DyBi2 (space group Cmce) by r2SCAN (remark: 4f moments left out) → magnetic moment 0.00 μB per atom
RbAuBr3Cl (space group Pc) by r²SCAN+rVV10 → magnetic moment 0.00 μB per atom
Ti<sub>2</sub>RuAl (space group No. 225) by r2SCAN (remark: the magnetic order is undecided) → maximum atomic magnetic moment μ<sub>max</sub> 0.11 μ_B, net magnetization 0.05 T, absolute spin polarisation at the Fermi level 17 %, E(lowest non-FM order) − E(FM) 0.3 meV per magnetic atom
CaEu<sub>3</sub>Se<sub>4</sub> (space group No. 65) by r²SCAN+rVV10 → formation energy -2.34 eV atom⁻¹
NaAlTe<sub>2</sub> (space group No. 140) by HSE06 → theoretical minimum direct band gap 2.07 eV, density 4.35 g/cm3, formation energy with respect to competing phases 14 meV per atom
BaSnH<sub>3</sub> (space group No. 12) by HSE06 → magnetic moment 0.00 μB per atom
MnSbF<sub>5</sub> (space group No. 2) by r²SCAN+rVV10 → formation energy -2.64 eV atom⁻¹
RbBiSe<sub>2</sub> (space group No. 166) by r²SCAN+rVV10 → formation energy -0.91 eV atom⁻¹
Rb<sub>2</sub>CoO<sub>3</sub> (space group No. 63) by r2SCAN → atomic volume 19.8 Å3/atom
As<sub>3</sub>PO<sub>2</sub>S<sub>4</sub> (space group No. 11) by r²SCAN+D4 → formation energy -0.66 eV atom⁻¹
Li<sub>2</sub>Cu<sub>2</sub>O<sub>3</sub> (space group No. 123) by r2SCAN → density 5.01 g/cm3, formation energy with respect to competing phases 142 meV per atom, cohesion energy 3.97 eV atom⁻¹, DOS at E<sub>F</sub> 0.20 per eV per atom
CaLaMgAg (space group No. 216) by r2SCAN → density 4.52 g/cm3, formation energy with respect to competing phases 59 meV per atom, cohesion energy 2.81 eV atom⁻¹, DOS at E<sub>F</sub> 0.64 per eV per atom
strontium niobium oxynitride (SrNbO<sub>2</sub>N) (space group No. 46), spin-restricted by r²SCANh → theoretical minimum direct band gap 2.63 eV, density 5.63 g/cm3; vs experimental value: SrNbO2N (perovskite, I4/mcm): band gap = 1.8 eV (powder, UV-vis diffuse reflectance spectroscopy)
CsYCdSe3 (space group Cmcm) by r²SCAN+rVV10 → density 5.09 g/cm3, formation energy with respect to competing phases -7 meV per atom, cohesion energy 4.04 eV atom⁻¹; vs experimental value: density = 5.114 g/cm³ (orthorhombic, 153 K, calculated from X-ray cell)
NaRhSn (space group No. 129) by r2SCAN → magnetic moment 0.00 μB per atom
ordered Mg<sub>0.6</sub>Cd<sub>0.4</sub>O (space group No. 12) by r²SCANh → theoretical energy band gap 2.73 eV
infinite-layer SrFeO2 (space group P4/mmm) by r²SCAN+U → density 5.25 g/cm3
MnAl<sub>2</sub>TiO<sub>6</sub> (space group No. 146) by r²SCAN+U → maximum atomic magnetic moment μ<sub>max</sub> 4.10 μ_B, net magnetization 0.00 T, E(lowest non-FM order) − E(FM) -6 meV per magnetic atom
CuCo(SeO<sub>3</sub>)<sub>2</sub> (space group No. 14) by r²SCAN+U → density 5.45 g/cm3, formation energy with respect to competing phases 21 meV per atom
Sc<sub>3</sub>NiCuSi (space group No. 63) by r2SCAN → maximum atomic magnetic moment μ<sub>max</sub> 0.05 μ_B, net magnetization 0.02 T, absolute spin polarisation at the Fermi level 2 %, E(lowest non-FM order) − E(FM) 2 meV per magnetic atom
CoThI<sub>5</sub>Br (space group No. 4) by r²SCAN+U → formation energy -1.07 eV atom⁻¹
GdNi<sub>3</sub>IrB (space group No. 35) by r2SCAN → magnetic moment 1.15 μB per atom
FeScF<sub>6</sub> (space group No. 225) by r2SCAN → density 2.91 g/cm3, formation energy with respect to competing phases 17 meV per atom, cohesion energy 5.17 eV atom⁻¹
ThUSb2S2 (space group P4/nmm) by r2SCAN → atomic volume 25.1 Å3/atom
K<sub>3</sub>BSe<sub>3</sub> (space group No. 11) by HSE06 → theoretical minimum direct band gap 3.21 eV
CaMoN<sub>2</sub> (space group No. 194) by r2SCAN → density 6.07 g/cm3, formation energy with respect to competing phases -103 meV per atom, cohesion energy 5.41 eV atom⁻¹
La<sub>2</sub>Pt<sub>3</sub>Ge<sub>5</sub> (space group No. 129) by r2SCAN → atomic volume 19.9 Å3/atom
SrMn<sub>2</sub>N<sub>2</sub> (space group No. 164) by r2SCAN → formation energy -0.65 eV atom⁻¹
CsHgOBr (space group Cmcm) by DD-r²SCANH with spin-orbit coupling → offset of the lowest direct gap above the band gap computed with DD-r²SCANH 0.22 eV
Eu3Pt2 (space group R-3) by r2SCAN → formation energy -0.95 eV atom⁻¹
La<sub>5</sub>RhTe<sub>4</sub> (space group No. 166) by r2SCAN → formation energy -1.56 eV atom⁻¹
Li<sub>7</sub>N<sub>2</sub>F (space group No. 63) by r2SCAN → atomic volume 10.7 Å3/atom